DFT results

## monoclinic SnSiGeN4 (Pm)
r²SCAN results
volume per atom: 12.9 Å³ per atom

## PbCl2-type thorium disulfide (Pnma)
GGA-PBEsol results
volume per atom: 21.7 Å³ per atom
experimental value: volume 22.29 Å³/atom (diffraction)

## rhombohedral Cu2IrOsO6 (R-3)
SevenNet-0 (machine-learned potential) results
volume per atom: 10.7 Å³ per atom

## ferroelectric orthorhombic zirconium dioxide
PET-MAD-S 1.6 (machine-learned potential) results
volume per atom: 11.4 Å³ per atom
experimental value: volume 11.28 Å³/atom (diffraction)

## InGaS3 (R3c)
PET-MAD-S 1.6 (machine-learned potential) results
volume per atom: 20.2 Å³ per atom

## orthorhombic W2MoGeSi5 (Fmm2)
DFT-LDA results
volume per atom: 13.4 Å³ per atom

## brookite (titanium dioxide)
PET-MAD-S 1.6 (machine-learned potential) results
volume per atom: 10.7 Å³ per atom
experimental value: volume 10.72 Å³/atom (diffraction)

## K2Ag2TiTe4 (P42/mcm)
GGA-PBEsol results
volume per atom: 31.6 Å³ per atom

## hcp rhodium metal
DFT-LDA results
volume per atom: 13.3 Å³ per atom
experimental value: Rh (Fm-3m): volume 13.75 Å³/atom (diffraction)

## Ba2N (R-3m)
GGA-PBEsol results
volume per atom: 33.6 Å³ per atom
experimental value: volume 35.03 Å³/atom (293 K, diffraction)

## monoclinic ZrGeSi4N8 (Pm)
GGA-PBE results
volume per atom: 12.0 Å³ per atom

## orthorhombic GaAl3PAs3 (Amm2)
GGA-PBE results
volume per atom: 22.9 Å³ per atom